Compound; Symmetry; Case; Functional; Result; expt.
cubic CrCoBe₄; F-43m; -; DFT-r2SCAN; magnetic moment 0.5 Bohr magnetons per atom; -
KMgInSb2; I-4m2; -; HSEsol; V/N 32 Å^3/atom; -
rhombohedral CuTaO₃; R-3c; -; r2SCAN+rVV10; formation enthalpy -2.3 eV atom⁻¹; -
tetragonal GeTa₄O₁₂; I-4; -; PET-MAD, Reuss's bound at 300 K (on a structure that the potential relaxed and DFT didn't); MLIP-predicted bulk modulus (Reuss average) at room temperature 138 GPa; -
rhombohedral LiNbCl₆; R3; -; r2SCAN+rVV10; magnetic moment 0.0 Bohr magnetons per atom; -
K2Ir3ZnP4; C222; no spin; DFT-r2SCAN; V/N 20 Å^3/atom; -
tetragonal LaCuOSe; P4/nmm; -; r2SCAN+rVV10; V/N 18 Å^3/atom; volume 18.19 Å³/atom (diffraction)
orthorhombic VO(OH); Cmc2₁; -; DFT-HSE06; calculated smallest direct gap 3.21 eV; -
tetragonal HfO₂; P4₂/nmc; -; DFT-PBEsol; magnetic moment 0.0 Bohr magnetons per atom; -
Y2ScRhSe6; P21/c; -; DFT-r2SCAN; formation enthalpy -1.6 eV atom⁻¹; -
triclinic CsAgCu₂Te₂; P-1; -; r2SCAN+rVV10; "D_calc 6.51 g/cm3; energy above the lowest-energy combination of other phases 13 meV/atom; E_coh per atom 3.31 eV atom⁻¹"; -
orthorhombic YbI₂; Cmce; -; DFT-PBE; formation enthalpy -1.5 eV atom⁻¹; -